Crystal & Symmetry & System & Method & Remark & Result & lab value \\
\hline
BaMg2Sb2 & P-3m1 & at 4.5 GPa & PBEsol & - & calculated bandgap energy 0.71 eV & - \\
β-Li3N & P63/mmc & +3% uniaxial strain along [1-100] & HSE06@PBE & - & calculated min. direct gap 3.302 eV & - \\
rock-salt ZrN & Fm-3m & at 5 GPa & r2SCAN & - & electronic density of states near the Fermi level (within about 0.2 eV) 0.317 states/eV per atom; average Fermi velocity 10.64 10⁵ m/s; ħω_p (directional average) 9.039 eV; direction-averaged ρλ 6.591 10⁻¹⁶ Ω m² & ZrN (Fm-3m): plasma energy = 7.66 eV (film, 295 K, Drude-Lorentz fit to published optical spectra) \\
TiWRuCu & P4mm & - & PBE & - & electronic density of states near the Fermi level (within about 0.2 eV) 0.459 states/eV per atom; average Fermi velocity 3.768 10⁵ m/s & - \\
antifluorite Na2Se & Fm-3m & - & r2SCAN & - & directionally averaged hole effective mass (harmonic mean) 0.886 m₀ & - \\
ordered Sc0.5Ga0.5N & P3m1 & (0001)-plane biaxial strain: -3% & PBEsol & - & a-axis length 3.258 Å; lattice parameter c 5.393 Å; ρ_calc 4.780 g/cm3; average nearest-neighbor distance 1.969 Å; minimum distance from Ga to its nearest neighbors 1.943 Å; longest Ga–neighbour distance in the first coordination sphere 1.976 Å & - \\
zinc-blende GaAs & F-43m & - & PBEsol & without LO-TO splitting & highest Γ-point phonon frequency 268 cm^-1 & highest zone-centre phonon = 269 cm⁻¹ (far-infrared ellipsometry) \\
ZrAg2Zn & Fm-3m & - & LDA & without LO-TO splitting & highest Γ-point phonon frequency 190 cm^-1 & - \\
TiGe3 & I4/mmm & - & PBEsol & without LO-TO splitting & highest Γ-point phonon frequency 216 cm^-1 & - \\
cubic BAs & F-43m & (110)-plane biaxial strain: +2.4% & PBE0@PBE & - & calculated min. direct gap 4.233 eV & unstrained BAs (zinc blende, F-43m): smallest direct gap = 4.12 eV (300 K, spectroscopic ellipsometry) \\
LiBiSe2 & R-3m & - & vdW-DF-C09 & - & atomic volume 23.7 Å³/atom & - \\
ordered In0.5Al0.5N & R-3m & (0001)-plane biaxial strain: -1% & PBEsol & - & transverse sound velocity vt of the polycrystalline aggregate 4.588 km/s; Debye temperature from elastic constants 697.0 K & - \\
L12 Pt3Sn & Pm-3m & at 8 GPa & LDA & - & electronic density of states near the Fermi level (within about 0.2 eV) 0.286 states/eV per atom; average Fermi velocity 3.287 10⁵ m/s; ħω_p (directional average) 2.512 eV; direction-averaged ρλ 28.72 10⁻¹⁶ Ω m² & - \\
MgGeN2 & P3m1 & (0001)-plane biaxial strain: +1.5% & PBEsol & - & isotropic shear modulus μ (Hill approximation) 69.21 GPa; modulus of elasticity (Hill average) 175.2 GPa; elastic modulus C11 225.3 GPa; elastic modulus C12 83.81 GPa; elastic modulus C13 62.60 GPa; elastic modulus C33 253.3 GPa & - \\
rock-salt KCl & - & - & GLLB-SC & - & calculated min. direct gap 9.936 eV & band gap = 8.4 eV (direct) \\
TaP2 & C2/m & - & PBEsol & - & isotropic shear modulus μ (Hill approximation) 120.2 GPa; modulus of elasticity (Hill average) 294.0 GPa; VRH Poisson's ratio 0.223; longitudinal wave velocity of the polycrystalline aggregate 6.250 km/s; transverse sound velocity vt of the polycrystalline aggregate 3.732 km/s; Debye temperature from elastic constants 492.4 K & - \\